Compound  Space group  Case  Theory  Remark  Result  observed
ordered Mg₀.₅Zn₀.₅O  P4/mmm  (100)-plane biaxial strain: -0.75%  DFT (PBE)  -  lattice constant c 4.258 Å; density 5.147 g/cm³; mean distance to the nearest neighbour 2.129 Å; shortest distance from Zn to its first shell of neighbours 2.129 Å; longest distance from Zn to its first shell of neighbours 2.147 Å; strain normal to the (100) plane 0.494 %  -
Al1 In5 Sb6  Cm  under uniaxial strain of +0.75% in the [010] direction  PET-OMat-S (machine-learned potential)  -  volume 35.5 Å³ per atom  -
anatase HfO₂  I4₁/amd  (001)-plane biaxial strain: -0.5%  DFT (r2SCAN)  -  volume 13.8 Å³ per atom  unstrained HfO2 (P21/c): volume = 11.53 Å³/atom (diffraction)
Ge3 S2 Se1  I4/mmm  -  PET-MAD-S 1.6 (machine-learned potential)  -  volume 20.8 Å³ per atom  -
ZrTi3Si4  Pm  -3% uniaxial strain along [010]  DFT (PBE)  -  volume 15.5 Å³ per atom  -
AlB2-type YB₂  -  -  DFT (PBEsol)  -  volume 11.8 Å³ per atom  volume = 12.12 Å³/atom (diffraction)
Ba2 O6 Sn1 Ti1  P4/mmm  +2% biaxial strain in (001), no Poisson relaxation  DFT (r2SCAN)  -  energy relative to the unstrained cell 11.74 meV/atom; mean in-plane stress, positive in tension 7.110 GPa  -
vacancy-ordered double perovskite Cs₂SnI₆  -  -  DFT (PBEsol)  -  calculated smallest direct gap 0.203 eV  -
Li2 Pd1 Pt1 Zn4  R-3m  -  MACE-MPA-0 (machine-learned potential)  -  formation energy -0.51 eV per atom  -
Be12V  I4/mmm  -  LDA (VWN)  -  density of states within about 0.4 eV of the Fermi level 0.239 states/eV per atom; spin polarisation near the Fermi level -0.53 %; largest spin moment on one atom 0.160 μB  -
O6 Sn1 Sr2 Ti1  P4/mmm  shear strain of +6.75% between the [110] and [001] directions  DFT (PBE)  -  mean electron effective mass 0.41 electron masses  -
Sb2S3  R-3m  +1.2% biaxial strain in the (0001) plane  PBE+D3(BJ)  without LO-TO splitting  highest zone-center phonon frequency 281 cm⁻¹  -